Computed values

Eu3Fe5O12 (Ia-3d)
functional: r2SCAN+rVV10
formation energy from the elements: -2.36 eV per atom

cubic perovskite KMnF3 (Pm-3m, #221)
functional: PBE+D3
atomic volume: 15.1 Å³ per atom
expt.: volume = 14.65 Å³/atom (293 K, diffraction)

ferroelectric LiNbO3 (R3c, #161)
functional: SCAN
a-axis lattice constant: 5.126 Å
c lattice constant: 13.871 Å
expt.: a = 5.15 Å (trigonal, 298 K)

CaB6 (calcium boride) (Pm-3m, #221)
functional: revPBE
atomic volume: 10.4 Å³ per atom
expt.: volume = 10.21 Å³/atom (diffraction)

zinc-blende AlP (F-43m)
functional: revPBE
Γ-point TO mode frequency: 422 cm^-1
expt.: zone-centre TO phonon = 54.6 meV (300 K)

RbCu2VS4 (rubidium copper vanadium sulfide) (Ama2, #40)
functional: vdW-DF2
a-axis lattice constant: 7.630 Å
unit cell dimension b: 18.679 Å
c lattice constant: 5.575 Å
expt.: a = 7.382, b = 18.187, c = 5.413 Å (293 K, diffraction, on the paper's own axes)

zinc-blende CdS
functional: SCAN
atomic volume: 25.1 Å³ per atom
expt.: volume = 24.81 Å³/atom (diffraction)

fluorite-type SrCl2 (Fm-3m)
functional: r2SCAN meta-GGA
K_0: 38 GPa
expt.: bulk modulus = 36.2 GPa

hexagonal LuMnO3 (P6_3cm, #185)
functional: HSE06 hybrid DFT
a-axis lattice constant: 6.039 Å
c lattice constant: 11.348 Å
expt.: a = 6.042, c = 11.37 Å (hexagonal)

La2MgTiO6 (P21/c)
functional: r2SCAN+D3
calculated direct gap E_g^dir: 3.70 eV

double perovskite Cs2NaFeCl6 (Fm-3m)
functional: r2SCAN+D4
spin magnetic moment of Fe: 4.00 Bohr magnetons
expt.: ordered moment = 3.4 μB (for Fe, 1.5 K, neutron powder diffraction)

TiBe12 (I4/mmm)
functional: optB86b-vdW
G_iso: 135 GPa
isotropic modulus of elasticity E: 299 GPa
Poisson coefficient ν in the isotropic approximation: 0.107
elastic stiffness coefficient c11: 353 GPa
elastic stiffness coefficient c12: 0.2 GPa
elastic stiffness coefficient c13: 33.2 GPa
expt.: shear modulus = 127 GPa (ceramic, ultrasonic velocity), Young's modulus = 294.9 GPa (polycrystal, nanoindentation), Poisson's ratio = 0.099 (D2b)

B6O (R-3m, #166)
functional: PBE0
K_0: 242 GPa
expt.: bulk modulus = 243 GPa (polycrystal, 99% dense, pulse-echo ultrasound)

CsYHgSe3 (cesium yttrium mercury selenide) (Cmcm, #63)
functional: HSE06+D3
formation energy from the elements: -1.47 eV per atom

V (Im-3m, #229)
functional: vdW-DF-cx
net magnetic moment μ: 0.00 μB/atom

spinel CdCr2Se4 (Fd-3m, #227)
functional: B3LYP
net magnetic moment μ: 0.86 μB/atom
expt.: saturation moment per atom = 0.854 μB (spinel)

Ag (Fm-3m, #225)
functional: revTPSS
G_iso: 39.3 GPa
isotropic modulus of elasticity E: 107 GPa
Poisson coefficient ν in the isotropic approximation: 0.356
elastic stiffness coefficient c11: 151 GPa
elastic stiffness coefficient c12: 110 GPa
elastic stiffness coefficient c13: 110 GPa
expt.: shear modulus = 29.5 GPa, Young's modulus = 76 GPa (fcc, 293 K), Poisson's ratio = 0.37 (fcc, annealed), C11 = 120 GPa (fcc, single crystal, 298 K), C12 = 94 GPa (fcc, single crystal, 300 K)

RbBa2P5O15 (Pc, #7)
functional: r2SCAN meta-GGA
atomic volume: 15.3 Å³ per atom
expt.: volume = 14.94 Å³/atom (173 K, diffraction)

BeI2 (I41/acd)
functional: HSEsol
formation energy from the elements: -0.68 eV per atom
expt.: BeI2 (phase not stated): formation enthalpy = -192.5 kJ/mol (298.15 K)

CuN3 (I41/a), on the r2SCAN structure
functional: r2SCAN with independent particles and G0W0's gap, at 589 nm
linear birefringence: 1.25

alpha-MoO3
functional: r2SCANh
calculated energy gap: 3.23 eV
expt.: band gap = 3.2 eV (orthorhombic alpha-MoO3)

CoBr2 (P-3m1)
functional: RPBE
remark: of the electrons alone, at long wavelengths
optical refractive index: 2.11
linear birefringence: 0.778

tellurantimony (Sb2Te3)
functional: PBE+D3
a-axis lattice constant: 4.273 Å
c lattice constant: 29.932 Å
expt.: a = 4.271, c = 30.476 Å (tetradymite-type)

SrCu2O2 (strontium copper oxide) (I4_1/amd, #141)
functional: vdW-DF3-opt2
formation energy from the elements: -1.53 eV per atom

fcc Al
functional: DFT (PBE)
atomic volume: 16.5 Å³ per atom
expt.: volume = 16.60 Å³/atom (diffraction)

2H-WSe2 (P6_3/mmc, #194)
functional: r2SCAN0
a-axis lattice constant: 3.285 Å
c lattice constant: 13.756 Å
expt.: a = 3.286 Å (2H)

ferrite (Fe)
functional: RPBE
longitudinal wave velocity v_l: 5.81 km/s
transverse sound velocity: 3.02 km/s
Debye temp.: 442 K
expt.: longitudinal speed of sound = 5900 m/s (298 K), transverse speed of sound = 3.23 km/s (polycrystal, 293 K), Debye temperature = 477 K (from elastic constants, low-temperature limit)

alpha-BiNbO4
functional: HSE06, corrected for spin-orbit coupling
calculated energy gap: 4.17 eV
expt.: band gap = 3.08 eV (powder, diffuse reflectance)

YNiSb (yttrium nickel antimonide) (F-43m, #216)
functional: B3LYP
a-axis lattice constant: 6.410 Å
expt.: a = 6.312 Å (diffraction)

YB6 (yttrium boride) (Pm-3m, #221)
functional: PET-OMat, Reuss's bound at 300 K, on a structure that the potential relaxed and DFT didn't
K_0: 157 GPa
expt.: bulk modulus = 165.9 GPa (cubic CaB6-type, 300 K, synchrotron X-ray diffraction in diamond anvil cell)

Fe2BP3O12 (P6_3/m, #176), at the r2SCAN+U geometry
functional: r2SCAN0
calculated energy gap: 5.55 eV

zinc-blende SiC
functional: HSEsol
K_0: 238 GPa
expt.: bulk modulus = 224 GPa (β (cubic))